DFT results

RhCoPt2 in R-3m by HSEsol -> calculated band gap 0.0 eV
Zn2SeTe in Cm, (010) surface, 10.4 Å film by DFT-HSE06 -> calculated band gap 2.6 eV [observed: bulk ZnSe0.5Te0.5 (alloy, F-43m): band gap = 2.3 eV]
VPt₃Zn₂, slab model of the (110) surface, ~8 Å thick ({110} of the parent tetragonal lattice), outermost Pt replaced by Pd by DFT-HSE06 -> calculated band gap 0.0 eV
(010)-oriented Rb₂AgTaS₄ surface in Fddd, 13.5 Å thick by HSEsol -> calculated band gap 3.0 eV
Y3AlSe2 in Immm, (001) surface, 19.0 Å film by r2SCAN+rVV10 -> calculated band gap 0.0 eV
FeB-type titanium monosilicide by DFT-HSE06 -> calculated band gap 0.0 eV [observed: band gap = 0 eV (metallic, no gap)]
MoSSe in Pnnm, sheet, 3 layers by rVV10 -> calculated band gap 1.0 eV [observed: MoSSe (P3m1): optical gap = 1.68 eV (film, 1 layer, photoluminescence)]
(100)-oriented SrIn₈ surface in I4/mmm, 14.7 Å thick by DFT-PBEsol -> calculated band gap 0.0 eV
(001)-oriented zinc diarsenide surface in P4₃2₁2, 9.7 Å thick by DFT-HSE06 -> calculated band gap 1.8 eV [observed: bulk ZnAs2 (P21/c): band gap = 0.92 eV]
NbMo2Al8 in C2/m by HSE12s -> calculated band gap 0.0 eV
Mg3La2Pd2 in C2/m, (100) surface, 9.6 Å film by r2SCAN+SOC -> calculated band gap 0.0 eV
(110)-oriented perite PbBiO₂Cl surface, 15.3 Å thick by DFT-r2SCAN -> calculated band gap 2.7 eV [observed: PbBiO2Cl (Cmcm): optical gap = 2.45 eV (at an unstated temperature, by diffuse reflectance, on a powder)]
(110)-oriented V₅Al₄ surface in I4/mmm, 6.1 Å thick by DFT-HSE06 -> calculated band gap 0.0 eV
(100)-oriented Rb₃AuSn₄ surface in Pmmn, 7.1 Å thick by HISS -> calculated band gap 1.4 eV
(110)-oriented fcc zirconium surface, 7.9 Å thick by DFT (LDA) -> calculated band gap 0.0 eV [observed: bulk Zr (hexagonal, P63/mmc): band gap = 0 eV (a metal, no gap)]
Nb2Cu3Al in P63/mmc, (10-10) surface, 8.5 Å film by DFT-HSE06 -> calculated band gap 0.0 eV
(101̄0)-oriented AuCu₅ surface in P6̄2m, 15.6 Å thick by DFT-HSE06 -> calculated band gap 0.0 eV
InGaP₂ in Pmc2₁ by DFT-r2SCAN -> calculated band gap 1.4 eV [observed: Ga0.5In0.5P (alloy, F-43m): band gap = 1.9 eV (298 K, direct, random alloy (disordered Ga/In))]
MgTeMoO₆ in P2₁2₁2, 2D sheet, 1-layer by optB88-vdW -> calculated band gap 3.2 eV
Pt₅In₃ in Pbam by DFT-HSE06 -> calculated band gap 0.0 eV
(110)-oriented Hf₃MoRu₂ surface in P4/mmm, 4.5 Å thick by DFT-HSE06 -> calculated band gap 0.0 eV
Pd₅Sn, slab model of the (110) surface, ~9 Å slab cut parallel to {111} of the cubic parent structure, with Ni occupying the outermost Pd sites by HSEsol -> calculated band gap 0.0 eV
CsPbI2Cl in Pmn21 by TM -> calculated band gap 2.8 eV
(100)-oriented Al₅P₄Sb surface in I4̄, 17.7 Å thick by SCAN+rVV10 -> calculated band gap 0.9 eV
Sc₂SbTe in R3m by DFT-r2SCAN -> calculated band gap 0.0 eV
(111)-oriented Hf₆Zr₂N surface in Fm3̄m, 15.4 Å thick by DFT-HSE06 -> calculated band gap 0.0 eV
(100)-oriented Au₂Cu₈Si surface in C2/m, 6.3 Å thick by DFT-HSE06 -> calculated band gap 0.0 eV
La₃PdGa₃Ge₂ in P6̄2m by DFT-PBEsol -> calculated band gap 0.0 eV
Ba₃La₂Y₂O₉ in R3 by DFT-HSE06 -> calculated band gap 4.6 eV
(100)-oriented VPdAu surface in I4mm, 11.0 Å thick by DFT-HSE06 -> calculated band gap 0.0 eV
(110)-oriented calcium pyrotantalate surface in C2/m, 5.4 Å thick by HSE12+SOC -> calculated band gap 5.9 eV
YMn₆Ge₆ in P6/mmm by DFT-r2SCAN -> calculated band gap 0.0 eV